First-principles data

## C54 TiSi₂ (space group Fddd)
WC results
near-Fermi-level density of states (DOS, window half-width ≈ 0.2 eV): 0.363 states/eV per atom

## L12 ScAl3 (space group Pm-3m), -3% biaxial strain in the (110) plane
revPBE results
near-Fermi-level density of states (DOS, window half-width ≈ 0.2 eV): 0.333 states/eV per atom
⟨vF⟩: 6.850 10⁵ m/s
E_strain: 20.07 meV/atom
average in-plane stress (tensile positive): -6.594 GPa

## AlCu₂Ni (space group F-43m)
PBEsol results
near-Fermi-level density of states (DOS, window half-width ≈ 0.2 eV): 0.395 states/eV per atom
⟨vF⟩: 8.196 10⁵ m/s
isotropic shear modulus μ (Hill approximation): 41.18 GPa
Young's modulus (Voigt–Reuss–Hill average): 114.3 GPa
elastic constant C11: 172.6 GPa
elastic constant C12: 167.6 GPa

## Hf (space group Fm-3m)
r2SCAN results
near-Fermi-level density of states (DOS, window half-width ≈ 0.2 eV): 1.344 states/eV per atom
⟨vF⟩: 4.633 10⁵ m/s
directionally averaged bare plasma frequency: 6.095 eV
ρ × λ (directional average): 6.786 10⁻¹⁶ Ω m²
energy relative to hcp: 86.03 meV/atom

## Pd₂Ca (space group Fd-3m), at the lattice parameters of CaAl₂
PBEsol results
near-Fermi-level density of states (DOS, window half-width ≈ 0.2 eV): 0.599 states/eV per atom

## L12 Cu₃Au (space group Pm-3m)
PBEsol results
near-Fermi-level density of states (DOS, window half-width ≈ 0.2 eV): 0.256 states/eV per atom
⟨vF⟩: 8.678 10⁵ m/s
isotropic shear modulus μ (Hill approximation): 55.92 GPa
Young's modulus (Voigt–Reuss–Hill average): 151.2 GPa
elastic constant C11: 213.5 GPa
elastic constant C12: 147.9 GPa
experiment: C11 = 190.7 GPa (single crystal), C12 = 138.3 GPa (single crystal); Cu3Au (fcc, Fm-3m): Young's modulus = 114.74 GPa (polycrystal)

## rutile-type IrO₂
LDA results
near-Fermi-level density of states (DOS, window half-width ≈ 0.2 eV): 0.461 states/eV per atom

## 4H-Ag, P63/mmc before relaxation
r2SCAN results
near-Fermi-level density of states (DOS, window half-width ≈ 0.2 eV): 0.265 states/eV per atom
directionally averaged bare plasma frequency: 9.145 eV
bare in-plane plasma frequency ωp,ab: 9.105 eV
ωp ∥ c: 9.226 eV
ρ × λ (directional average): 8.623 10⁻¹⁶ Ω m²
in-plane ρλ product: 8.551 10⁻¹⁶ Ω m²
experiment: Ag (Fm-3m): plasma energy = 9.01 eV (Drude fit by eye to infrared optical constants), plasma energy = 9.02 eV (Drude fit to optical data), plasma energy = 9.2 eV (optical constants)